First-principles data

Formula; Space group; System; Theory; Remark; Result; expt.
double perovskite LiLa2NbO6; -; -; SevenNet-l3i5+D3(BJ) (machine-learned potential); -; volume 13.0 Å³/atom; -
Sr2ScRuO6; R-3; -; r2SCAN-L; not the ground state; highest spin magnetic moment among all atomic sites 1.952 μB; Sr2ScRuO6 (P21/c): ordered moment 1.97 μB (for Ru, 3 K, neutron powder diffraction)
Sc4Ir3Ag; R-3m; Ag_Ir^{0} (14-fold site), 32-atom supercell, referenced to the pure elements; DFT-PBEsol; -; formation energy 1.40 eV; -
Rb2ThPbS4; P2/m; Br_S (next to 1 Pb, 3 Rb and 2 Th), 25% Br substitution; DFT-HSE06; doubtful: the cells may differ in a second way, such as a distortion that only some of them made, so their differences needn't come from the stated change; "calculated maximum gap around the Fermi energy 1.789 eV; calculated HOMO-LUMO gap 0.000 eV"; -